r2SCAN predicts that HgSe in I4, tetragonal has an atomic volume of 38.8 Å³/atom. When HgSe (F-43m) is measured, the volume is 28.15 Å³/atom (diffraction). r2SCANh gives HgMg₂P₂ in R-3m, rhombohedral an atomic volume of 25.8 Å³/atom. PBE predicts that L10 PdFe in P4/mmm, tetragonal has an atomic volume of 13.8 Å³/atom. r2SCAN predicts that Cs2AgCuF6 in P42/mnm has an atomic volume of 16.6 Å³/atom.